{"compound": "InGa₃N₃As", "space_group": "P3m1", "method": "PET-OMAD-S (machine-learned potential)", "C44 [GPa]": 48.16, "VRH Poisson's ratio": 0.319, "empirical-model Hv [GPa]": 7.335, "polycrystalline longitudinal elastic wave velocity v_l [km s⁻¹]": 5.450, "polycrystalline transverse sound velocity [km s⁻¹]": 2.807, "θ_D^el [K]": 380.8}
{"compound": "SrMgAu2Zn2", "space_group": "P-3m1", "method": "PET-OMat-S (machine-learned potential)", "C44 [GPa]": 19.52, "VRH Poisson's ratio": 0.317, "polycrystalline longitudinal elastic wave velocity v_l [km s⁻¹]": 3.246, "polycrystalline transverse sound velocity [km s⁻¹]": 1.682, "θ_D^el [K]": 201.4}
{"compound": "Mn₃Ni", "space_group": "Pm3̄m", "method": "optB86b-vdW", "remark": "doubtful", "C44 [GPa]": 201.0, "VRH Poisson's ratio": 0.278, "polycrystalline longitudinal elastic wave velocity v_l [km s⁻¹]": 7.338, "polycrystalline transverse sound velocity [km s⁻¹]": 4.069, "θ_D^el [K]": 617.6}
{"compound": "SrCu₃Ga", "space_group": "I4mm", "method": "MACE-MPA-0 (machine-learned potential)", "C44 [GPa]": 10.81, "VRH Poisson's ratio": 0.377, "polycrystalline longitudinal elastic wave velocity v_l [km s⁻¹]": 3.444, "polycrystalline transverse sound velocity [km s⁻¹]": 1.530, "θ_D^el [K]": 193.0}
{"compound": "In₂Ga₂AlN₅", "space_group": "R3m", "method": "PET-OMat-S (machine-learned potential)", "C44 [GPa]": 69.38, "VRH Poisson's ratio": 0.266, "empirical-model Hv [GPa]": 12.21, "polycrystalline longitudinal elastic wave velocity v_l [km s⁻¹]": 6.575, "polycrystalline transverse sound velocity [km s⁻¹]": 3.715, "θ_D^el [K]": 520.4}
{"compound": "MoCo2", "space_group": "Fd-3m", "method": "PBEsol", "C44 [GPa]": 148.3, "largest single-site spin moment (m_max) [Bohr magnetons]": 0.533, "VRH Poisson's ratio": 0.282, "polycrystalline longitudinal elastic wave velocity v_l [km s⁻¹]": 6.689, "polycrystalline transverse sound velocity [km s⁻¹]": 3.686, "θ_D^el [K]": 539.9}
{"compound": "NbVMo", "space_group": "P3m1", "method": "SevenNet-l3i5 (machine-learned potential)", "C44 [GPa]": 32.89, "VRH Poisson's ratio": 0.427, "polycrystalline longitudinal elastic wave velocity v_l [km s⁻¹]": 5.438, "polycrystalline transverse sound velocity [km s⁻¹]": 1.937, "θ_D^el [K]": 261.7, "measured": "NbVMo (alloy, Im-3m): Poisson's ratio 0.375 (Hill average of constants from in-situ neutron diffraction)"}
{"compound": "TlGa₂AlAs₄", "space_group": "I4̄2m", "method": "GFN1-xTB (tight binding)", "C44 [GPa]": 28.91, "VRH Poisson's ratio": 0.299, "polycrystalline longitudinal elastic wave velocity v_l [km s⁻¹]": 3.847, "polycrystalline transverse sound velocity [km s⁻¹]": 2.059, "θ_D^el [K]": 231.8}
{"compound": "Tl₂PBi", "space_group": "I4̄2d", "method": "MACE-MPA-0 (machine-learned potential)", "C44 [GPa]": 9.51, "largest normal-mode wavenumber at the simulation cell's Brillouin-zone center [cm-1]": 245.8, "VRH Poisson's ratio": 0.394, "polycrystalline longitudinal elastic wave velocity v_l [km s⁻¹]": 2.415, "polycrystalline transverse sound velocity [km s⁻¹]": 1.010, "θ_D^el [K]": 104.8}
{"compound": "ZrGe₃Si₂N₈", "space_group": "R3̄m", "method": "PET-OMat-S (machine-learned potential)", "C44 [GPa]": 138.2, "VRH Poisson's ratio": 0.217, "polycrystalline longitudinal elastic wave velocity v_l [km s⁻¹]": 8.719, "polycrystalline transverse sound velocity [km s⁻¹]": 5.243, "θ_D^el [K]": 793.4}
{"compound": "PbGeSi₆", "space_group": "R3m", "method": "PET-MAD-S 1.6 (machine-learned potential)", "C44 [GPa]": 37.44, "VRH Poisson's ratio": 0.263, "polycrystalline longitudinal elastic wave velocity v_l [km s⁻¹]": 5.566, "polycrystalline transverse sound velocity [km s⁻¹]": 3.158, "θ_D^el [K]": 369.6}
{"compound": "Cd₃Zn₄S₇", "space_group": "R3m", "method": "SevenNet-l3i5 (machine-learned potential)", "C44 [GPa]": 16.89, "VRH Poisson's ratio": 0.350, "polycrystalline longitudinal elastic wave velocity v_l [km s⁻¹]": 4.548, "polycrystalline transverse sound velocity [km s⁻¹]": 2.184, "θ_D^el [K]": 258.3}
{"compound": "LaCaCu₂Ga₂", "space_group": "P3̄m1", "method": "PET-OMAD-S (machine-learned potential)", "remark": "doubtful: it relaxed to a cell whose proportions differ from the given one's by over 8%", "C44 [GPa]": 23.89, "VRH Poisson's ratio": 0.338, "polycrystalline longitudinal elastic wave velocity v_l [km s⁻¹]": 3.651, "polycrystalline transverse sound velocity [km s⁻¹]": 1.804, "θ_D^el [K]": 221.1}
{"compound": "BaSrCu", "space_group": "I4mm", "method": "PET-MAD-S 1.6 (machine-learned potential)", "C44 [GPa]": 7.71, "VRH Poisson's ratio": 0.244, "polycrystalline longitudinal elastic wave velocity v_l [km s⁻¹]": 2.861, "polycrystalline transverse sound velocity [km s⁻¹]": 1.665, "θ_D^el [K]": 164.2}
{"compound": "Ti₄GaSi", "space_group": "I422", "method": "MACE-MPA-0 (machine-learned potential)", "C44 [GPa]": 62.77, "VRH Poisson's ratio": 0.328, "polycrystalline longitudinal elastic wave velocity v_l [km s⁻¹]": 6.577, "polycrystalline transverse sound velocity [km s⁻¹]": 3.329, "θ_D^el [K]": 441.5}
{"compound": "LaAgO", "space_group": "P4/nmm", "method": "LDA", "C44 [GPa]": 12.86, "VRH Poisson's ratio": 0.349, "polycrystalline longitudinal elastic wave velocity v_l [km s⁻¹]": 3.821, "polycrystalline transverse sound velocity [km s⁻¹]": 1.841, "θ_D^el [K]": 227.6}
{"compound": "Cd₅S₃Te₂", "space_group": "R3m", "method": "Stillinger-Weber (force field)", "C44 [GPa]": 26.98, "VRH Poisson's ratio": 0.268, "polycrystalline longitudinal elastic wave velocity v_l [km s⁻¹]": 4.045, "polycrystalline transverse sound velocity [km s⁻¹]": 2.277, "θ_D^el [K]": 247.9}
{"compound": "Al₄GeSb₂Te", "space_group": "I4̄2m", "method": "MACE-MPA-0 (machine-learned potential)", "C44 [GPa]": 30.67, "largest normal-mode wavenumber at the simulation cell's Brillouin-zone center [cm-1]": 311.3, "VRH Poisson's ratio": 0.302, "polycrystalline longitudinal elastic wave velocity v_l [km s⁻¹]": 4.584, "polycrystalline transverse sound velocity [km s⁻¹]": 2.440, "θ_D^el [K]": 265.5}
{"compound": "InAl₂AsSb₂", "space_group": "P3m1", "method": "LDA", "C44 [GPa]": 25.00, "VRH Poisson's ratio": 0.289, "empirical-model Hv [GPa]": 4.155, "polycrystalline longitudinal elastic wave velocity v_l [km s⁻¹]": 4.403, "polycrystalline transverse sound velocity [km s⁻¹]": 2.400, "θ_D^el [K]": 261.8}
{"compound": "Zr2AuAl3", "space_group": "R-3m", "method": "PET-OMat-S (machine-learned potential)", "C44 [GPa]": 78.20, "VRH Poisson's ratio": 0.225, "polycrystalline longitudinal elastic wave velocity v_l [km s⁻¹]": 5.633, "polycrystalline transverse sound velocity [km s⁻¹]": 3.357, "θ_D^el [K]": 423.4}
{"compound": "GdScO₂", "space_group": "R3̄m", "method": "r2SCAN", "C44 [GPa]": 52.79, "largest single-site spin moment (m_max) [Bohr magnetons]": 6.928, "VRH Poisson's ratio": 0.303, "polycrystalline longitudinal elastic wave velocity v_l [km s⁻¹]": 5.849, "polycrystalline transverse sound velocity [km s⁻¹]": 3.109, "θ_D^el [K]": 399.3}
{"compound": "Pb₃ZnSTe₃", "space_group": "R3m", "method": "PET-OMAD-S (machine-learned potential)", "C44 [GPa]": 21.79, "VRH Poisson's ratio": 0.373, "polycrystalline longitudinal elastic wave velocity v_l [km s⁻¹]": 2.831, "polycrystalline transverse sound velocity [km s⁻¹]": 1.276, "θ_D^el [K]": 140.2}
{"compound": "Pd₂Ga₂Ge", "space_group": "P3̄m1", "method": "MACE-MPA-0 (machine-learned potential)", "C44 [GPa]": 24.60, "VRH Poisson's ratio": 0.374, "polycrystalline longitudinal elastic wave velocity v_l [km s⁻¹]": 3.943, "polycrystalline transverse sound velocity [km s⁻¹]": 1.768, "θ_D^el [K]": 231.1}
{"compound": "Mo₃IrRhAl₃", "space_group": "P3m1", "method": "PBEsol", "C44 [GPa]": 73.14, "VRH Poisson's ratio": 0.321, "polycrystalline longitudinal elastic wave velocity v_l [km s⁻¹]": 5.944, "polycrystalline transverse sound velocity [km s⁻¹]": 3.051, "θ_D^el [K]": 408.6}